DFT results

formula  symmetry  case  functional  remark  computed electronic band gap [eV]  experiment
Ba7Al10  R-3m  -  DFT (r2SCAN)  -  0.00  -
rhodium diarsenide  P2_1/c  -  hybrid DFT (HSE06)  -  0.71  optical gap 1.15 eV (300 K, direct)
NaCaSiO3(OH)  P21  -  hybrid DFT (HSE06)  -  6.29  -
BaGaAlTe4  P4/nbm  -  hybrid DFT (HSE06)  -  1.58  -
CaPd3P  P4/nmm  -  DFT (r2SCAN)  -  0.00  -
Fe7Ti3O15  R-3  -  hybrid DFT (HSE06)  -  1.29  -
calcium perrhenate  P-3m1  -  hybrid DFT (HSE06)  -  5.44  -
thallous fluoride  Pm-3m  -  hybrid DFT (HSE06)  -  1.55  -
CaS3  P-421m  -  hybrid DFT (HSE06)  -  2.59  -
Hf20Ag3ZnSn12  P-31m  -  DFT (r2SCAN)  -  0.00  -
Sc7PI12  R-3  -  hybrid DFT (HSE06)  -  0.34  -
Mg2TeO5  C2/c  -  hybrid DFT (HSE06)  -  4.45  -
ThCu2Al3  P6/mmm  -  DFT (r2SCAN)  -  0.00  -
Zr4O5N2  I4cm  -  hybrid DFT (HSE06)  -  3.59  -
Zr2Fe3Ni4  C2/m  -  DFT (r2SCAN)  -  0.00  -
polonium(IV) oxide  Pbca  -  hybrid DFT (HSE06)  -  3.62  -
ScMgAl2  P4/mmm  -  DFT (r2SCAN)  -  0.00  -
Ni2Te3O8  C2/c  -  hybrid DFT (HSE06)  -  4.27  -
HgIn4P4S  R3m  -  hybrid DFT (HSE06)  -  1.17  -
As4Te5Se  Cm  -  hybrid DFT (HSE06)  -  0.54  -
PrSF  P4/nmm  -  DD-RSH-CAM  4f levels left out  2.64  optical gap 2.6 eV (tetragonal, PbFCl type, diffuse reflectance)
Ba4Cu  Cmce  -  optB86b-vdW  -  0.00  -
La7InTa8O8N16  Cm  -  hybrid DFT (HSE06)  -  2.22  -
SrSn3Se4  R-3m  -  hybrid DFT (HSE06)  -  0.46  -
SrLa8Sc7O24  P-1  -  hybrid DFT (HSE06)  -  0.55  -
strontium zincate  Pnma  -  hybrid DFT (HSE06)  -  3.85  SrZnO2 (Pnma): band gap 3.95 eV (nanostructure, optical absorption edge)
CdGa4Sb4Se  Cm  -  hybrid DFT (HSE06)  -  0.74  -
Sc30Ti6N36H  P1  spin-unpolarized  DFT (r2SCAN)  -  0.00  -
Sc3Mn4Ge4  Immm  -  DFT (r2SCAN)  -  0.00  -
In3AsP2  Cc  -  HSE06 with spin-orbit coupling  -  1.01  -
Rb8Li8Mg7CoO16  Cm  -  DFT (r2SCAN)  -  1.96  -
(NO2)NbF6  Cmmm  -  r2SCAN+rVV10  -  4.32  -